{"compound": "Co4Ni3Pt3", "space_group": "Cmmm", "method": "PBEsol", "remark": "doubtful: it relaxed to a cell whose proportions differ from the given one's by over 8%", "bulk modulus [GPa]": 244}
{"compound": "Y3CBi (1 0 1)", "space_group": "P4/mbm", "system": "7.9 Å film", "method": "vdW-DF-C09", "work function [eV]": 2.20}
{"compound": "KC2N5H4O6", "space_group": "P1", "method": "r2SCAN+rVV10", "remark": "doubtful", "hole mass (harmonic mean over directions) [m_e]": 4.532}
{"compound": "In3Ga5Al2As2Sb8", "space_group": "Pm", "method": "LDA", "remark": "doubtful: it includes the strain energy of another functional's geometry", "formation energy [eV per atom]": -0.10}
{"compound": "MnBiVO5", "space_group": "P-1", "system": "vanadium-site Mo (Mo_V), 1 in 4", "method": "EV93", "remark": "doubtful", "computed widest gap near the Fermi level [eV]": 1.110, "lab value": "undoped MnBiVO5 (P-1): band gap = 1.8 eV (powder, diffuse reflectance)"}
{"compound": "La3FeC3 (0 0 1)", "space_group": "Cmcm", "system": "5.4 Å film", "method": "HSE06", "magnetic moment [μB per atom]": 0.30}
{"compound": "Rb2OsF6", "space_group": "Fm-3m", "method": "r2SCAN", "remark": "doubtful: the cell's symmetry or starting geometry may have kept it from a lower structure", "density of states within about 0.2 eV of the Fermi level [states/eV per atom]": 0.897}
{"compound": "WZ InAs", "system": "In-site Hf (Hf_In), 1 in 18", "method": "r2SCAN", "lattice constant a [Å]": 4.329, "lattice constant c [Å]": 7.063, "mean distance from the doped site to its 4 nearest neighbours [Å]": 2.599, "change in volume per atom [%]": 0.662}
{"compound": "cuprite Cu2O (3 1 1)", "system": "6.4 Å film", "method": "r2SCAN", "surface energy [J/m²]": 0.96}
{"compound": "Zr6C3N2", "space_group": "C2/m", "method": "r2SCAN+D3(BJ)", "formation energy [eV per atom]": -1.43}
{"compound": "Ga2Al4P3As3", "space_group": "P3m1", "method": "PBEsol", "computed widest gap near the Fermi level [eV]": 1.107, "computed gap between filled and empty levels [eV]": 1.107}
{"compound": "TiSn3S7Se", "space_group": "Pm", "system": "freestanding sheet, 2 layers", "method": "TM", "computed band gap [eV]": 0.35}
{"compound": "UW3N8", "space_group": "Pm-3m", "method": "TM", "density of states within about 0.4 eV of the Fermi level [states/eV per atom]": 0.575}
{"compound": "Ga6Te2Se3S", "space_group": "Cm", "system": "freestanding sheet, 2 layers", "method": "PBEsol+D3(BJ)", "electron effective mass [electron masses]": 0.25}
{"compound": "Mg2NbRh4In", "space_group": "P4/mmm", "system": "Pt substituting for Rh, 1 in 16", "method": "r2SCAN", "lattice constant a [Å]": 4.383, "lattice constant c [Å]": 6.442, "mean distance from the doped site to its 14 nearest neighbours [Å]": 2.910, "change in volume per atom [%]": 0.459}
{"compound": "Mn2CoPtNi2Al2", "space_group": "P-4m2", "system": "neutral Al-on-Pt antisite defect (Al_Pt), 32-atom cell, from the pure elements", "method": "r2SCAN", "remark": "doubtful: it includes the strain energy of another functional's geometry", "formation energy [eV]": 1.46}
{"compound": "ScZrCoZn", "space_group": "F-43m", "method": "HSE12s", "Poisson's ratio (Hill average)": 0.340}
{"compound": "AgRhF4", "space_group": "Cmmm", "system": "Pd substituting for Rh, 25% Pd", "method": "HLE17", "net spin moment of the cell [μB]": 1.002, "largest spin moment on one atom [μB]": 1.060}
{"compound": "HfZr3CN2", "space_group": "C2", "method": "r2SCAN", "computed band gap [eV]": 0.00}
{"compound": "CaAl2O4", "space_group": "P21/m", "system": "Pt substituting for Al (site 2 of 2), 6.25% Pt", "method": "r2SCAN+D3(BJ)", "net spin moment of the cell [μB]": 1, "largest spin moment on one atom [μB]": 0.544}
{"compound": "NiCu2Si", "space_group": "I-4m2", "method": "MACE-MPA-0 (machine-learned potential)", "elastic constant C44 [GPa]": 84.79, "Poisson's ratio (Hill average)": 0.344, "longitudinal speed of sound in a polycrystal [km/s]": 5.670, "transverse speed of sound in a polycrystal [km/s]": 2.763, "elastic Debye temperature [K]": 410.9}
{"compound": "Sc2In3GaN6", "space_group": "C2/m", "system": "neutral vacant In site (Va_In) (site 2 of 2), 36-atom cell", "method": "HSE06", "remark": "doubtful: the cells may differ in a second way, such as a distortion that only some of them made, so their differences needn't come from the stated change", "computed widest gap near the Fermi level [eV]": 1.252, "computed gap between filled and empty levels [eV]": 0.000}
{"compound": "Rh3Ga2S2", "space_group": "R-3m", "method": "PET-OMat-S (machine-learned potential)", "elastic constant C44 [GPa]": 63.32, "highest zone-centre vibration of the computed cell [cm⁻¹]": 435.9, "Poisson's ratio (Hill average)": 0.254, "longitudinal speed of sound in a polycrystal [km/s]": 5.317, "transverse speed of sound in a polycrystal [km/s]": 3.054, "elastic Debye temperature [K]": 398.7}
{"compound": "PtCoO2", "space_group": "R-3m", "system": "Co-site Sb (Sb_Co), 1 in 7", "method": "PBEsol", "density of states within about 0.4 eV of the Fermi level [states/eV per atom]": 0.451}